Calculated properties

r²SCAN gives In₃GaP₃As (Amm2) a V/N of 25.0 Å³ per atom.
HSE gives NiZn₅ (R32) (remark: without LO-TO splitting) a top zone-centre optical mode of 229 1/cm.
GGA-PBEsol gives LaSn₂Sb (P4/mmm) (remark: without LO-TO splitting) a top zone-centre optical mode of 145 1/cm.
MACE-MPA-0 (machine-learned potential) predicts that V₂Fe (P3̄m1) (5 GPa) (remark: without LO-TO splitting) has a top zone-centre optical mode of 295 1/cm.
r²SCAN predicts that AlB2-type niobium diboride (under biaxial strain of +1.6% in the (101̄0) plane) has a D(E) averaged from about 0.2 eV below to about 0.2 eV above EF of 0.345 states/eV per atom, an avg. Fermi velocity vF of 8.286 10⁵ m/s, an E(ε) − E(0) of 9.165 meV/atom and a mean in-plane stress σ∥ (positive = tensile) of 9.704 GPa.
SCAN0 predicts that Ge2ClF5 (I4mm) has a V/N of 17.9 Å³ per atom.
r²SCAN+D3(BJ) gives W2Re2S7Se (P3m1) a mass per unit volume of 7.982 g/cm³, a mean nearest-neighbour distance of 2.405 Å, a lattice constant a of 3.181 Å, a lattice parameter c of 24.77 Å and a mean distance between the rhenium site and the 6 closest atoms of 2.419 Å.
r²SCAN gives InAl₅As₆ (P3m1) an enthalpy of formation of -0.57 eV per atom.
r²SCAN predicts that Cu2CdPbS4 (I-42m) has a lowest zone-centre optic mode frequency (negative when imaginary) of 62.49 1/cm.
OFR2 predicts that L12 Ni3Fe (Pm-3m) (-2% uniaxial strain along [110]) has a magnetic moment of 1.23 μB per atom. As measured, unstrained Ni3Fe (Pm-3m) has a saturation moment per atom of 1.183 μB (magnetic induction).
GGA-PBEsol predicts that Mg₃Zn₂S₃Se₂ (R3m) (2 GPa) has a V/N of 21.8 Å³ per atom.
HSE12 predicts that B4PAsSb2 (I-42m) (+1.5% biaxial strain in the (001) plane) has a calculated smallest valence-to-conduction band gap at the same k-point of 1.527 eV.
r²SCAN gives CaZnGa2Al (I-4m2) (+1.5% biaxial strain in the (001) plane) a V/N of 19.5 Å³ per atom.
GGA-PBEsol predicts that ordered Ta₀.₅Nb₀.₅Co₃ (Fm3̄m) (under biaxial strain of +2% in the (110) plane) has an electron-phonon coupling strength λ of 0.200 and an electron MFP at 300 K of 8.292 nm.
optB88-vdW gives Ti₃Ir₂Ge₃ (P6̄2m) a D(E) averaged from about 0.2 eV below to about 0.2 eV above EF of 0.746 states/eV per atom.
r²SCAN gives Cs₄Si₂AsP₃ (Cm) a harmonic mean of the directional hole effective masses of 0.809 m₀, a highest zone-center phonon frequency of the computed cell of 465.6 1/cm and an energy of mixing ΔE_mix (reference states: Cs₂SiP₂ and Cs₂SiAs₂, both in space group Ibam) of 0.962 meV/atom.
r²SCAN+rVV10 predicts that Ti3S2Te4 (P3m1) (at 2 GPa) (remark: doubtful: the average over energy may be far from the value at the Fermi level itself, and can even change the other way) has a D(E) averaged from about 0.2 eV below to about 0.2 eV above EF of 0.397 states/eV per atom.
HISS gives CaCo₂SiSn (I4mm) a V/N of 16.8 Å³ per atom.
r²SCAN gives CaMgSeS (Amm2) (remark: doubtful: the cell and its end members may not have kept one structure) an energy of mixing ΔE_mix (reference states: CaMgS₂ and CaMgSe₂, both in space group Cmcm) of 17.35 meV/atom.
SevenNet-0 (machine-learned potential) gives ScCu₂NiB (P4/mmm) a polycrystalline shear modulus in the Voigt-Reuss-Hill approximation of 44.05 GPa, an E_VRH of 121.4 GPa, a stiffness matrix element C11 of 306.0 GPa, a stiffness matrix element C12 of 83.40 GPa, a stiffness matrix element C13 of 87.50 GPa and a stiffness matrix element C33 of 376.0 GPa.
r²SCAN predicts that Sc2GeTe4 (C2/m) has a V/N of 30.1 Å³ per atom.
PET-OMat-S (machine-learned potential) predicts that Zr2PdAl3 (R-3m) (+3% uniaxial strain along [1-100]) has a V/N of 17.8 Å³ per atom.
vdW-DF-cx gives CaLaAuZn (F4̄3m) a V/N of 24.4 Å³ per atom.
GGA-PBEsol gives Hf₂ZrTi₃N₆ (C2/m) (+1.6% axial strain along [100] at fixed cross-section) a D(E) averaged from about 0.4 eV below to about 0.4 eV above EF of 0.389 states/eV per atom, an E(ε) − E(0) of 3.974 meV/atom and a uniaxial tensile stress (negative in compression) of 7.464 GPa.